Calculated properties

Calculations on CaGaGe (space group P6_3/mmc) with WC yield a DOS near EF (about ±0.4 eV) of 0.223 states/eV per atom.
With rSCAN, we obtain for CaYB2Se6 (space group R-3) (remark: doubtful: the average over energy may be far from the value at the Fermi level itself, and can even change the other way) a DOS near EF (about ±0.2 eV) of 0.705 states/eV per atom.
With r²SCAN+D3(BJ), we obtain for Hf2Sn3Te10 (space group P-3m1) (biaxially strained by -1% in the (0001) plane) a cell volume per atom of 32 Å3/atom.
Calculations on Ba3LaTa4Ir4 (space group I4mm) with SG4 yield a heat of formation of -0.2 eV per atom.
With MACE-MPA-0 (machine-learned potential), we obtain for ScHf3C2Te2 (space group P3m1) a B0 of 145 GPa.
Calculations on C18H10Cl2O2Se2 (space group P-1) (at 4 GPa) with rVV10 (remark: doubtful) yield a hole conductivity effective mass (directional harmonic mean) of 3.824 mₑ.
Experiment gives VIr3 (Pm-3m) at ambient pressure a volume of 13.83 Å³/atom (diffraction). With DFT (r2SCAN), we obtain for L12 VIr3 (pressure: 2 GPa) a cell volume per atom of 14 Å3/atom.
When Ni3C (trigonal, R-3c) is measured, the density is 7.957 g/cm³. Calculations on Ni3C (space group P6_322) with DFT (r2SCAN) yield a ρ of 8.141 g/cm^3, a mean nearest-neighbour distance of 1.875 Å, an a-axis lattice constant of 4.548 Å, a cell length c of 4.283 Å and a shortest Ni–X distance (X any atom) of 1.875 Å.
Calculations on TlCoF3 (space group P4/mmm) with optB86b-vdW yield a heat of formation of -1.8 eV per atom.
Calculations on InSnP (space group I4mm) with DFT (r2SCAN) yield a heat of formation of 0.2 eV per atom.
With r²SCAN+D3(BJ), we obtain for Sr3In2O4Te2 (space group R-3m) a DOS near EF (about ±0.4 eV) of 0.237 states/eV per atom.
With DFT (r2SCAN), we obtain for TiMo3Si8 (space group Pm) a heat of formation of -0.4 eV per atom.
Calculations on Ba3Mo2O9 (space group R-3m) with PET-OMat-S (machine-learned potential) yield a C44 of 35.85 GPa, an isotropic Poisson ratio (VRH) of 0.270, a polycrystalline P-wave velocity of 4.965 km/s, a speed of sound (shear waves, polycrystal) of 2.789 km/s and a Debye temperature from elastic wave velocities of 377.2 K.
With GW (G0W0@HSE06), we obtain for Ag2Al2S3Te (space group C2) (under uniaxial strain of +1.6% in the [001] direction) a calculated bandgap energy of 3.0 eV.
With PBEsol+DMFT, we obtain for FePtPdCu (space group F-43m) a calculated bandgap energy of 0.0 eV.
With DFT (r2SCAN), we obtain for vacancy-ordered double perovskite Cs2HfBr6 (space group Fm-3m) a calculated smallest direct gap of 3.697 eV.